Al2N3H3 (space group Cmc21) was studied in r2SCAN, where its largest coupling of a longitudinal thickness vibration equals 0.1 %, its largest longitudinal piezoelectric strain coefficient equals 1.2 pC/N, its largest longitudinal piezoelectric stress coefficient equals 0.06 C/m², its largest transverse coefficient e31,f of a clamped film equals 0.31 C/m², its largest longitudinal piezoelectric voltage coefficient equals 19.0 mV m/N and its largest harvesting figure e31,f²/ε equals 1.6 GPa.

Mg3Pd6Sn (space group P4/mmm) was studied in PBEsol, where its magnetic moment equals 0.00 μB/atom.

Within r2SCAN's bands fitted to HSE06's (with spin-orbit coupling), ZrPtSn (space group F-43m) (temperature: 900, bands: hse06, carriers: holes, doping: 19) is found to have a band gap of the bands used, in HSE06 with spin-orbit coupling of 1.18 eV.

Zr2CI2 (space group P-3m1) was studied in r2SCAN, where its width of the hyperbolic range of photon energy equals 0.00 eV, its chroma C* equals 5, its lightness L* equals 59, its redness a* equals -5, its yellowness b* equals 2 and its least plasma energy over polarisations equals 0.19 eV.

Within r2SCAN, Hf2CoCuSn2 (space group Pmn21) is found to have a bulk modulus of 125 GPa.

jacobsite (manganous ferrite) was studied in r2SCAN+U, where its volume equals 11.1 Å³/atom. As measured, it has a volume of 10.96 Å³/atom (diffraction).

Within r2SCAN, the WMo2Re (211) surface (space group Fm-3m) is found to have a work function of 4.30 eV.

Within Boltzmann equation in r2SCAN, Mg2ZrSnO6 (space group R3) (temperature: 300) is found to have a mean lattice thermal conductivity in r2SCAN at 300 K of 9.6 W/(m K), a lattice thermal conductivity in its worst direction at 300 K by the Boltzmann equation in r2SCAN of 9.56 W/(m K), a ratio of the best direction's lattice thermal conductivity to the worst's at 300 K by the Boltzmann equation in r2SCAN of 1.01, a mean width of the phonons, as a share of their frequency, at 300 K by the Boltzmann equation in r2SCAN of 1.62 % and a share of the lattice thermal conductivity that is tunnelling between modes at 300 K by the Boltzmann equation in r2SCAN of 3.50 %.